First-principles data

According to DFT (PBEsol), CsAu3Se2 (P-3m1) (-1.5% biaxial strain in the (10-10) plane) (remark: without LO-TO splitting) has a maximum zone-center phonon frequency (no LO-TO splitting) of 245 cm-1.
According to r2SCAN+D3(BJ), ordered In0.25Ga0.75Te (P3m1, trigonal) has a theoretical VBM–CBM gap of 0.7 eV.
According to PBE+D3(BJ), InSbSeTe2 (R3m, rhombohedral) (biaxial ε∥ = -3%, (0001) plane) has an a-axis lattice constant of 4.061 Å, a unit-cell parameter c of 29.69 Å, a D_calc of 6.706 g/cm³, a nearest-neighbor distance averaged over all atoms of 2.904 Å, a smallest first-neighbour distance of indium of 2.856 Å and a longest In–X distance (X = first-shell neighbor) of 2.906 Å.
According to rev-vdW-DF2, Bi2Sb2Se3Te3 (Cm, monoclinic) has an enthalpy of formation of -0.2 eV per atom.
At the PET-OMat-S (machine-learned potential) level, AgNiAl2 (P-6m2) (remark: without LO-TO splitting) shows a maximum zone-center phonon frequency (no LO-TO splitting) of 305 cm-1.
According to DFT-LDA, NiCo2SiGe (P-6m2, hexagonal) (biaxial ε∥ = -1.5%, (0001) plane) has a theoretical VBM–CBM gap of 0.0 eV.
At the DFT-LDA level, Sc2MnGeTe5 (P3m1) (remark: doubtful: it includes the strain energy of another functional's geometry) shows an enthalpy of formation of -0.6 eV per atom.
At the PET-MAD-S 1.6+D3(BJ) (machine-learned potential) level, AuSbV2O7 (C2, monoclinic) (biaxial ε∥ = +3%, (001) plane) shows a V/N of 15 Å^3/atom.
At the DFT (PBEsol) level, O3-NaRhO2 (R-3m, rhombohedral) (biaxial ε∥ = +1.5%, (0001) plane) shows an a-axis lattice constant of 3.169 Å, a unit-cell parameter c of 15.03 Å, a D_calc of 6.019 g/cm³, a nearest-neighbor distance averaged over all atoms of 2.150 Å, a smallest first-neighbour distance of sodium of 2.389 Å and a longest Na–X distance (X = first-shell neighbor) of 2.389 Å. Experiment gives unstrained NaRhO2 (R-3m) a = 3.097, c = 15.527 Å (diffraction).
At the r2SCAN meta-GGA level, Ba3Zr2S4Te3 (I4mm, tetragonal) shows a D(E) averaged from about 0.4 eV below to about 0.4 eV above EF of 0.138 states/eV per atom.
According to DFT (PBE), InAlSe3 (R-3c, rhombohedral) (P = 4 GPa) has an a-axis lattice constant of 6.699 Å, a unit-cell parameter c of 17.10 Å, a D_calc of 5.679 g/cm³, a nearest-neighbor distance averaged over all atoms of 2.534 Å, a smallest first-neighbour distance of aluminum of 2.526 Å and a longest Al–X distance (X = first-shell neighbor) of 2.526 Å.
According to rSCAN, AgCrTe2 (P-3m1, trigonal) has a magnetic moment of 0.8 μB per atom.
At the r2SCAN meta-GGA level, InCu3O2 (Pmma, orthorhombic) shows a D(E) averaged from about 0.4 eV below to about 0.4 eV above EF of 0.133 states/eV per atom.
At the DFT (PBE) level, Y2Al3BN6 (Cm, monoclinic) (P = 1.5 GPa) shows a V/N of 12 Å^3/atom.
At the DFT (PBEsol) level, Ga4PAs2Sb (Cm, monoclinic) (remark: without LO-TO splitting) shows a maximum zone-center phonon frequency (no LO-TO splitting) of 346 cm-1.
According to r2SCAN meta-GGA, Ti2WGe6 (C222, orthorhombic) has a D(E) averaged from about 0.2 eV below to about 0.2 eV above EF of 0.293 states/eV per atom.
At the HSEsol level, CaFe2S4 (I41/amd, tetragonal) (P = 9 GPa) shows a magnetic moment of 0.0 μB per atom.
According to DFT (PBE), Pb2Zr2Se3Te3 (Amm2) has a theoretical VBM–CBM gap of 0.0 eV.
According to BLYP, wurtzite CdSe (P63mc, hexagonal) has a V/N of 32 Å^3/atom. In the lab, it shows a volume of 28.05 Å³/atom (diffraction).
At the DFT (PBE) level, Er4SmNi2Bi (I4/mcm, tetragonal) shows an a-axis lattice constant of 7.675 Å and a unit-cell parameter c of 13.43 Å.
At the DFT-LDA level, MoSeTe (P-6m2, hexagonal) shows a theoretical minimum direct energy gap of 0.696 eV.
According to r2SCAN meta-GGA, Ti5Al2C3 (R-3m) has a D(E) averaged from about 0.2 eV below to about 0.2 eV above EF of 0.278 states/eV per atom.
According to PBE+D3(BJ), γ-InSe (R3m) (-1.6% uniaxial strain along [11-20]) has a CBM effective mass of 0.07 m_e. Experimentally, unstrained InSe (R3m) has an electron mass of 0.141 m_e (in the basal plane).
According to PBE+D3, cubic LaAlO3 (Pm-3m) (+3% uniaxial strain along [110]) has a harmonic mean of the directional hole effective masses of 0.922 m_e, a strain-induced change in total energy of 10.12 meV atom⁻¹ and a longitudinal stress in uniaxial tension (+) or compression (−) of 9.689 GPa.
According to DFT (PBEsol), B2NAs (R3m, rhombohedral) has a V/N of 10 Å^3/atom.
According to HSE06@PBE, Rb2Au2I5Cl (Cm, monoclinic) (biaxial ε∥ = -1%, (100) plane) has a theoretical minimum direct energy gap of 1.010 eV.
According to PBE+D3(BJ), kochkarite (PbBi4Te7) has a V/N of 33 Å^3/atom.
At the optB88-vdW level, TaW2MoS8 (P3m1, trigonal) shows a V/N of 19 Å^3/atom.
According to r2SCAN meta-GGA, stishovite (SiO2) (P42/mnm) has a theoretical minimum direct energy gap of 6.539 eV. When SiO2 (P42/mnm) is measured, the optical gap is 8.75 eV (single crystal, 290 K, optical absorption threshold).
According to PBE+D3(BJ), SnReS2Se2 (P3m1, trigonal) has a D_calc of 6.982 g/cm³, a nearest-neighbor distance averaged over all atoms of 2.547 Å, an a-axis lattice constant of 3.490 Å, a unit-cell parameter c of 11.88 Å and a mean Sn-site bond distance (CN = 6) of 2.642 Å.
According to MACE-MPA-0 (machine-learned potential), TaAs (I41md, tetragonal) (biaxial ε∥ = +1%, (001) plane) has a V/N of 18 Å^3/atom.
At the DFT (PBE) level, cubic BaTiO3 (Pm-3m, cubic) (remark: doubtful) shows a harmonic mean of the directional hole effective masses of 1.157 m_e.